cubic perovskite strontium ferrate(IV) was studied in PBE, where its largest atomic moment equals 2.66 μB, its magnetisation equals 0.71 T, its size of the spin polarisation at Fermi level equals 27 % and its lead of parallel spins over the best other order equals 40 meV per magnetic atom. Experiment gives SrFeO3 (Pm-3m) an ordered moment of 2.7 μB (perovskite, for Fe, 77 K, helical spin structure) and a saturation moment per atom of 0.7 μB (in a saturating field, 4 K, pulsed-field magnetization along [111]).

FeMn3Se5 (Cm) was studied in r²SCAN, where its largest atomic moment equals 4.19 μB, its magnetisation equals 0.00 T, its size of the spin polarisation at Fermi level equals 0.0 % and its lead of parallel spins over the best other order equals -116 meV per magnetic atom.

Within r2SCAN+U, CoTlF4 (P4/nmm) is found to have a largest atomic moment of 3.08 μB, a magnetisation of 0.00 T and a lead of parallel spins over the best other order of -136 meV per magnetic atom.

Within r2SCAN+U, Sr2FeO3Br (P4/nmm) is found to have a largest atomic moment of 3.77 μB, a magnetisation of 0.00 T and a lead of parallel spins over the best other order of -183 meV per magnetic atom.

Within r²SCAN, K2OsO4 (P-62m) is found to have a largest atomic moment of 0.62 μB, a magnetisation of 0.00 T and a lead of parallel spins over the best other order of -183.7 meV per magnetic atom.

Within r²SCAN, iron iodate (P63) is found to have a largest atomic moment of 3.92 μB, a magnetisation of 0.00 T and a lead of parallel spins over the best other order of -11 meV per magnetic atom. When it is measured, the ordered moment is 4.08 μB (for Fe, 1.6 K, neutron powder diffraction).

Within r2SCAN+U, Li2MnO6P (P42/m) is found to have a largest atomic moment of 3.48 μB, a magnetisation of 0.00 T and a lead of parallel spins over the best other order of -18 meV per magnetic atom.

Ni4K3F12 (Im-3m) was studied in r²SCAN, where its largest atomic moment equals 1.81 μB, its magnetisation equals 0.00 T, its size of the spin polarisation at Fermi level equals 0.0 % and its lead of parallel spins over the best other order equals -56 meV per magnetic atom.

Within r²SCAN, CuRu2Mn6 (I4/mmm) is found to have a largest atomic moment of 3.72 μB, a magnetisation of 0.00 T, a size of the spin polarisation at Fermi level of 0.0 % and a lead of parallel spins over the best other order of -325 meV per magnetic atom.

EuBaCs2I6 (P3) was studied in PBE, where its largest atomic moment equals 6.92 μB, its magnetisation equals 0.13 T and its lead of parallel spins over the best other order equals 0.0 meV per magnetic atom.

Within r²SCAN, Mn5NiLa2O12 (Immm) is found to have a largest atomic moment of 3.37 μB, a magnetisation of 0.90 T, a size of the spin polarisation at Fermi level of 100 % and a lead of parallel spins over the best other order of -25 meV per magnetic atom.

KTcO2F (P4/mmm) was studied in r2SCAN+rVV10, where its largest atomic moment equals 1.30 μB, its magnetisation equals 0.00 T, its size of the spin polarisation at Fermi level equals 0.0 % and its lead of parallel spins over the best other order equals -218 meV per magnetic atom.

Ru3Sr2O10 (C2/m) was studied in r²SCAN, where its largest atomic moment equals 1.27 μB and its magnetisation equals 0.00 T.

PuThTe2 (Fm-3m) was studied in r²SCAN (remark: the magnetic order is undecided), where its largest atomic moment equals 5.57 μB and its magnetisation equals 0.00 T.

Within r²SCAN, Fe2MnSiN4 (I-42m) is found to have a largest atomic moment of 3.62 μB, a magnetisation of 0.00 T and a lead of parallel spins over the best other order of -552 meV per magnetic atom.

Within r²SCAN, Sc3Fe8Al (P3m1) is found to have a largest atomic moment of 2.54 μB, a magnetisation of 0.00 T, a size of the spin polarisation at Fermi level of 0.0 % and a lead of parallel spins over the best other order of -5 meV per magnetic atom.

TiPtMn2O6 (R3) was studied in r2SCAN+U, where its largest atomic moment equals 4.15 μB, its magnetisation equals 0.00 T and its lead of parallel spins over the best other order equals -15.4 meV per magnetic atom.

Within r²SCAN, Fe2Co2Ge (R-3m) is found to have a largest atomic moment of 2.85 μB, a magnetisation of 1.72 T, a size of the spin polarisation at Fermi level of 24 % and a lead of parallel spins over the best other order of 133 meV per magnetic atom.

RbFeO2 (Pna21) was studied in r2SCAN+U, where its largest atomic moment equals 3.67 μB, its magnetisation equals 0.00 T and its lead of parallel spins over the best other order equals -333 meV per magnetic atom. Measurements on RbFeO2 (Pbca) find an ordered moment of 3.925 μB (for Fe, neutron powder diffraction).

LiCoPO4 (Cc) was studied in r2SCAN+U, where its largest atomic moment equals 2.53 μB, its magnetisation equals 0.00 T and its lead of parallel spins over the best other order equals -2 meV per magnetic atom. In experiments on LiCoPO4 (Pnma), the ordered moment is 3.54 μB (for Co, at a low temperature, by neutron diffraction, on a single crystal). In experiments on LiCoPO4 (olivine, orthorhombic, Pnma), the saturation moment per atom is 0.5143 μB (along b, pulsed-field magnetization).

Eu2BrClF2 (P4/nmm) was studied in r²SCAN (remark: the magnetic order is undecided), where its largest atomic moment equals 6.77 μB, its magnetisation equals 0.00 T and its lead of parallel spins over the best other order equals 0.0 meV per magnetic atom.

Within r2SCAN+U, Fe2TlOF5 (Immm) is found to have a largest atomic moment of 3.84 μB, a magnetisation of 0.00 T and a lead of parallel spins over the best other order of -220 meV per magnetic atom.

cubic strontium manganite was studied in r2SCAN+U, where its largest atomic moment equals 2.51 μB, its magnetisation equals 0.00 T and its lead of parallel spins over the best other order equals -75 meV per magnetic atom. Measurements on it find an ordered moment of 2.6 μB (cubic, for Mn, 77 K).

Mn2Zr2N (P-3m1) was studied in r2SCAN+rVV10, where its largest atomic moment equals 3.84 μB, its magnetisation equals 0.00 T, its size of the spin polarisation at Fermi level equals 0.0 % and its lead of parallel spins over the best other order equals -80 meV per magnetic atom.